Simulation summary

crystal; symmetry; case; expt.; method; remark; result
CuGaCr2Se6; R3; -; -; SevenNet-0 (machine-learned potential); doubtful: it relaxed to a cell whose proportions differ from the given one's by over 8%; "shear modulus (Hill average) 6.85 GPa; Young's modulus (Hill average) 18.30 GPa; elastic constant C11 72.87 GPa; elastic constant C12 36.26 GPa; elastic constant C13 6.85 GPa; elastic constant C33 8.90 GPa"
cubic GaAs; -; -; shear modulus = 47 GPa (polycrystal, 298 K), Young's modulus = 117 GPa, C11 = 122.1 GPa (zincblende), C12 = 53.84 GPa (zincblende, single crystal, 298 K, adiabatic), C44 = 59.4 GPa (zincblende, single crystal, pure), Poisson's ratio = 0.24; PET-OMat-S (machine-learned potential); -; "shear modulus (Hill average) 38.29 GPa; Young's modulus (Hill average) 94.42 GPa; elastic constant C11 95.18 GPa; elastic constant C12 40.85 GPa; elastic constant C44 48.19 GPa; Poisson's ratio (Hill average) 0.233"
LiPt6Cd; P4/mmm; -; -; PET-OMAD-S (machine-learned potential); -; "shear modulus (Hill average) 73.15 GPa; Young's modulus (Hill average) 195.8 GPa; elastic constant C11 265.5 GPa; elastic constant C12 174.6 GPa; elastic constant C13 168.5 GPa; elastic constant C33 260.1 GPa"
LaGaO3; Pm-3m; -; -; r²SCAN; -; "shear modulus (Hill average) 119.3 GPa; Young's modulus (Hill average) 299.8 GPa; elastic constant C11 353.2 GPa; elastic constant C12 131.5 GPa; elastic constant C44 125.2 GPa"
A-type Y2O3; -; -; Y2O3 (Ia-3): shear modulus = 66.3 GPa (single crystal, 295 K, Brillouin spectroscopy), Young's modulus = 179.8 GPa (polycrystal, 99.7% dense, ultrasonic); GGA-PBEsol; -; "shear modulus (Hill average) 51.33 GPa; Young's modulus (Hill average) 138.3 GPa; elastic constant C11 258.9 GPa; elastic constant C12 149.5 GPa; elastic constant C13 101.3 GPa"
Ti3Ni3SiGe2; P-62m; -; -; PET-OMat-S (machine-learned potential); -; "shear modulus (Hill average) 77.27 GPa; Young's modulus (Hill average) 199.3 GPa; elastic constant C11 246.8 GPa; elastic constant C12 102.2 GPa; elastic constant C13 126.9 GPa; elastic constant C33 216.8 GPa"
BiRuO3; R3c; -; -; CHGNet 0.3.0 (machine-learned potential); doubtful: it relaxed to a cell whose proportions differ from the given one's by over 8%; "shear modulus (Hill average) 23.65 GPa; Young's modulus (Hill average) 66.81 GPa; elastic constant C11 187.5 GPa; elastic constant C12 149.9 GPa; elastic constant C13 101.9 GPa; elastic constant C33 125.9 GPa"
rock-salt LaAs; -; -; -; PET-OMat-S (machine-learned potential); -; "shear modulus (Hill average) 36.07 GPa; Young's modulus (Hill average) 90.76 GPa; elastic constant C11 144.2 GPa; elastic constant C12 21.71 GPa; elastic constant C44 24.94 GPa"
B2 AgMg; -; -; C11 = 85 GPa, C12 = 56 GPa (B2, single crystal, 298 K), C44 = 47.5 GPa (at 300 K, by ultrasonic pulse-echo, on a single crystal); PET-OMAD-S (machine-learned potential); -; "shear modulus (Hill average) 27.14 GPa; Young's modulus (Hill average) 71.73 GPa; elastic constant C11 80.31 GPa; elastic constant C12 60.41 GPa; elastic constant C44 51.66 GPa; Poisson's ratio (Hill average) 0.322"
AuGaAlSb3; Imm2; -; -; SevenNet-0 (machine-learned potential); -; "shear modulus (Hill average) 8.38 GPa; Young's modulus (Hill average) 23.76 GPa; Poisson's ratio (Hill average) 0.417; longitudinal speed of sound in a polycrystal 3.145 km/s; transverse speed of sound in a polycrystal 1.183 km/s; elastic Debye temperature 128.0 K"
In2GaSbAs2; Imm2; -; -; PET-OMat-S (machine-learned potential); -; "shear modulus (Hill average) 26.05 GPa; Young's modulus (Hill average) 65.98 GPa"
Cs4HfSnCl12; R-3m; -; -; PET-OMat-S (machine-learned potential); -; "shear modulus (Hill average) 4.17 GPa; Young's modulus (Hill average) 10.83 GPa; elastic constant C11 14.99 GPa; elastic constant C12 6.29 GPa; elastic constant C13 5.76 GPa; elastic constant C33 15.31 GPa"
AuSnTeSe; R3m; -; -; PET-OMat-S (machine-learned potential); -; "shear modulus (Hill average) 13.33 GPa; Young's modulus (Hill average) 37.03 GPa; elastic constant C11 76.86 GPa; elastic constant C12 48.63 GPa; elastic constant C13 44.31 GPa; elastic constant C33 70.61 GPa"
Cr6ZnGeC2; P4/mmm; -; -; MACE-MPA-0 (machine-learned potential); -; "shear modulus (Hill average) 70.85 GPa; Young's modulus (Hill average) 187.9 GPa; elastic constant C11 337.1 GPa; elastic constant C12 101.5 GPa; elastic constant C13 101.7 GPa; elastic constant C33 337.2 GPa"
ScTaCO; P-6m2; -; -; MACE-MPA-0 (machine-learned potential); -; "shear modulus (Hill average) 128.3 GPa; Young's modulus (Hill average) 330.2 GPa; elastic constant C11 463.6 GPa; elastic constant C12 184.5 GPa; elastic constant C13 144.7 GPa; elastic constant C33 452.9 GPa"
stannite Cu2ZnGeS4; I-42m; at the lattice parameters of Cu2ZnSnS4; -; PET-MAD-S 1.6 (machine-learned potential); -; "shear modulus (Hill average) 33.07 GPa; Young's modulus (Hill average) 83.07 GPa; elastic constant C11 83.79 GPa; elastic constant C12 44.24 GPa; elastic constant C13 42.30 GPa; elastic constant C33 85.13 GPa"
BaSr3F8; Pm-3m; -; -; PET-MAD-S 1.6 (machine-learned potential); -; "shear modulus (Hill average) 34.51 GPa; Young's modulus (Hill average) 88.75 GPa; elastic constant C11 117.0 GPa; elastic constant C12 45.03 GPa; elastic constant C44 33.56 GPa; Poisson's ratio (Hill average) 0.286"
InGa3Sb4; P-4m2; -; -; GGA-PBEsol; doubtful: the k-mesh, or the interpolation on it, may be too coarse; "shear modulus (Hill average) 21.25 GPa; Young's modulus (Hill average) 55.70 GPa; elastic constant C11 72.59 GPa; elastic constant C12 37.82 GPa; Poisson's ratio (Hill average) 0.311; Vickers hardness (empirical estimate) 3.209 GPa"
HGaO2; Pmn21; on the lattice of HAlO2; -; GGA-PBE; -; "shear modulus (Hill average) 122.3 GPa; Young's modulus (Hill average) 314.2 GPa; Poisson's ratio (Hill average) 0.284; longitudinal speed of sound in a polycrystal 8.329 km/s; transverse speed of sound in a polycrystal 4.572 km/s"
Zn3SSeTe; P3m1; -; -; SevenNet-l3i5 (machine-learned potential); -; "shear modulus (Hill average) 18.23 GPa; Young's modulus (Hill average) 49.02 GPa; elastic constant C11 74.03 GPa; elastic constant C12 42.91 GPa; elastic constant C13 34.74 GPa; elastic constant C33 102.1 GPa"
Sn2Ge3Si3; P3m1; -; -; MACE-MPA-0 (machine-learned potential); -; "shear modulus (Hill average) 30.94 GPa; Young's modulus (Hill average) 79.59 GPa; elastic constant C11 101.3 GPa; elastic constant C12 45.56 GPa; elastic constant C13 34.78 GPa; elastic constant C33 126.9 GPa"
ZrNbCSi; R3m; -; -; PET-OMAD-S (machine-learned potential); -; "shear modulus (Hill average) 57.89 GPa; Young's modulus (Hill average) 155.1 GPa; elastic constant C11 255.5 GPa; elastic constant C12 104.8 GPa; elastic constant C13 120.5 GPa; elastic constant C33 252.4 GPa"
YNbC2; R-3m; -; -; PET-OMat-S (machine-learned potential); -; "shear modulus (Hill average) 138.1 GPa; Young's modulus (Hill average) 335.2 GPa; elastic constant C11 373.3 GPa; elastic constant C12 101.3 GPa; elastic constant C13 112.9 GPa; elastic constant C33 356.0 GPa"
HfV2W3; Cmmm; -; -; SevenNet-l3i5 (machine-learned potential); -; "shear modulus (Hill average) 46.61 GPa; Young's modulus (Hill average) 130.8 GPa"